Simulation summary

formula, symmetry, case, observed, functional, result
rhombohedral PtTe, R-3m, -1.6% (0001) biaxial strain, -, rVV10, lowest q = 0 optical phonon frequency ν_opt (minus sign if imaginary) 81.85 cm^-1
tetragonal K2SbO3F, I4mm, -, -, SevenNet-0 (machine-learned potential), lowest q = 0 optical phonon frequency ν_opt (minus sign if imaginary) 125.4 cm^-1
tetragonal Bi2O2Se, I4/mmm, -1.5% (110) biaxial strain, "unstrained Bi2O2Se (body-centred tetragonal layered, I4/mmm): a = 3.89 Å (X-ray diffraction)", GGA-PBEsol, a-axis lattice constant 3.863 Å; unit-cell parameter c 11.97 Å; crystallographic density Dx 9.841 g/cm^3; average nearest-neighbour interatomic distance 2.486 Å; shortest O–neighbor distance in the first coordination shell 2.307 Å; d_max from O to its first coordination shell 2.307 Å
monoclinic BaSr2Zn3O6, C2, 3 GPa, -, BEEF-vdW, V/N 16 Å³/atom